VASP (mBJ) gives a 1-µm-thick In2AsP layer doped at 1 × 10¹⁵ cm⁻³ a breakdown voltage of 38.1 V, a log₁₀ J_tun at breakdown of -6.21 A/cm², an electron drift velocity at breakdown of 0.461 10⁷ cm/s and a field at which a hole creates 10⁴ electron–hole pairs per centimetre travelled of 0.359 MV/cm.

VASP (PBE) predicts that OV⁰ in 3C-SiC with cap Ge and side C at (−2, −2, +2)% strain has a D of 1797 MHz, a rhombic zero-field splitting of 521 MHz, a Fermi contact interaction for carbon-13 at C1 of 46.0 MHz and a ¹³C hyperfine dipole–dipole term b at the C1 position of 29.2 MHz.

r2SCAN+rVV10 gives perovskite-type YRh3B a ΔEf of -0.8 eV/atom.

r2SCAN with spin-orbit coupling predicts that NaAs4O6I (P6/mmm) has a valence-band-edge spin splitting calculated with r²SCAN of 0.000 meV, a r2SCAN-calculated Rashba SOC parameter α of the VB edge of 0.00 eV Å, a r2SCAN spin splitting at the conduction band minimum of 0.000 meV, an αR (CBM, r2SCAN) of 0.00 eV Å and a valley splitting Δv of the valence band edge at the r²SCAN level of 0.000 meV.

the learned potential PET-OMat (on structures that it relaxed and DFT didn't) predicts that rhombohedral HoOF (ion: Cu, by: interstitial) has a Cu interstitial migration barrier (MLIP) of 2.10 eV and a 3D migration barrier of interstitial Cu (machine-learning potential) of 2.35 eV.

DFT (PBE) gives SrIr2B2 (I4/mmm, tetragonal) a calculated bandgap of 0.0 eV.

RPBE predicts that the (001) CaRhSi surface (P4/nmm, tetragonal) has a ΔE_H (RPBE) of -0.15 eV, a ΔE_O (RPBE) of -1.88 eV and a DFT-RPBE ΔΔE_ads(H − O) of 1.73 eV.

r2SCAN meta-GGA predicts that YSCl (R-3m) has a net spin moment of 0.0 μB/atom.

r2SCAN meta-GGA gives YMgGeH (P-6m2) a net spin moment of 0.0 μB/atom.

r2SCAN meta-GGA gives Fe2P-type Pt2Ge a ΔEf of -0.4 eV/atom.

r2SCAN+rVV10 gives TlIrS2 (R-3m) a net spin moment of 0.0 μB/atom.

r2SCAN+rVV10 gives L12 ThRh3 a V/N of 17 A^3/atom. In the lab, ThRh3 (Pm-3m) shows a volume of 17.73 Å³/atom (diffraction).

r2SCAN meta-GGA gives Y3PdAg2In3 (P-62m, hexagonal) a theoretical density of 7.60 g/cc, a signed distance to the hull of all other phases (positive above) of 1 meV atom⁻¹, a cohesion energy of 3.91 eV/atom and a density of states at the Fermi level of 0.48 per eV per atom.

r2SCAN meta-GGA predicts that Ba2Pt (Pnma) has a theoretical density of 5.81 g/cc, a signed distance to the hull of all other phases (positive above) of -35 meV atom⁻¹, a cohesion energy of 3.97 eV/atom and a density of states at the Fermi level of 0.43 per eV per atom.

r2SCAN+rVV10 gives KLu4Au5 (P4/mmm) a theoretical density of 12.64 g/cc, a signed distance to the hull of all other phases (positive above) of 63 meV atom⁻¹, a cohesion energy of 4.60 eV/atom and a density of states at the Fermi level of 0.49 per eV per atom.

r2SCAN meta-GGA gives Hf2SnC MAX phase a V/N of 17 A^3/atom.

PySCF (PBE-D3) gives Si(100) with AsH3 adsorbed at a Ge–Ge surface dimer a binding energy for molecular adsorption of 0.653 eV, an activation energy for hydrogen transfer of 0.379 eV, a dissociative binding energy of 2.12 eV and an energetic stabilisation on dissociation of the adsorbate of 1.46 eV.

DFT (PBE) predicts that LaNb3Mo (P4/nmm, tetragonal) (NSP calculation) has a ΔEf of 0.1 eV/atom.

Our DFT code (PBE, 216 sites) and PyCCE gives the NV⁻ defect in diamond containing 3.55 at.% carbon-13 a Fermi contact interaction for carbon-13 at C1 of 119 MHz, a number of nuclear spins usable as memories per center of 1.25 and a T2* of 0.432 µs.

r2SCAN meta-GGA gives RbAlP2O6Cl2 (P-3m1, trigonal) a ΔEf of -2.4 eV/atom.

r2SCAN+rVV10 predicts that LaPdSb (P63mc) has a theoretical density of 8.09 g/cc, a signed distance to the hull of all other phases (positive above) of -96 meV atom⁻¹, a cohesion energy of 5.09 eV/atom and a density of states at the Fermi level of 0.13 per eV per atom.

HSE (33% exact exchange) defect energies in mass action predicts that SnSe grown at 350 °C (anion share 1) with Na at a doping level of 10^18.92 cm⁻³ has a log10 of the hole concentration in cm⁻³ of 18.93, a log10(compensating charge concentration [cm^-3]) of 13.68, a log₁₀ of the solubility C_sol in cm⁻³ of 19.02 and a dopant supersaturation of -0.0258 eV.

Our DFT code (PBEsol) predicts that TiN: the TiN(001) surface with 1 Cl, 1 O and 1 Ti added, structure 0dcef9 has a relative energy (starting structure = 0) of 0.05 eV.

r2SCAN meta-GGA predicts that TlAsSe2 (P2_1, monoclinic) has a theoretical density of 5.96 g/cc, a signed distance to the hull of all other phases (positive above) of 11 meV atom⁻¹ and a cohesion energy of 2.79 eV/atom.

r2SCAN meta-GGA gives CaYPtGe (Amm2) a theoretical density of 7.09 g/cc, a signed distance to the hull of all other phases (positive above) of 103 meV atom⁻¹, a cohesion energy of 4.91 eV/atom and a density of states at the Fermi level of 0.52 per eV per atom.

r2SCAN meta-GGA gives the (210) ZrP2 surface (Pnma, orthorhombic) an E_vac − EF of 4.1 eV.

r2SCAN meta-GGA gives CeTaC2 (Pnma, orthorhombic) a net spin moment of 0.0 μB/atom.

DFT (PBE) gives the (001) surface of OsAl (P4/nmm) an E_vac − EF of 2.8 eV.

r2SCAN meta-GGA predicts that Ga2SnTe4 (I-4, tetragonal) has a theoretical density of 5.34 g/cc, a signed distance to the hull of all other phases (positive above) of 83 meV atom⁻¹ and a cohesion energy of 2.86 eV/atom.

r2SCAN meta-GGA gives YAgO2 (R-3m, rhombohedral) a theoretical density of 5.76 g/cc, a signed distance to the hull of all other phases (positive above) of -6 meV atom⁻¹ and a cohesion energy of 5.65 eV/atom.

r2SCAN meta-GGA gives YTiSi (P4/nmm, tetragonal) a theoretical density of 4.41 g/cc, a signed distance to the hull of all other phases (positive above) of -35 meV atom⁻¹ and a cohesion energy of 5.23 eV/atom.

Our DFT code (PBEsol) gives Si: silicon with 3 N added, in charge state +1, structure 193ea8 a relative energy (starting structure = 0) of -0.54 eV.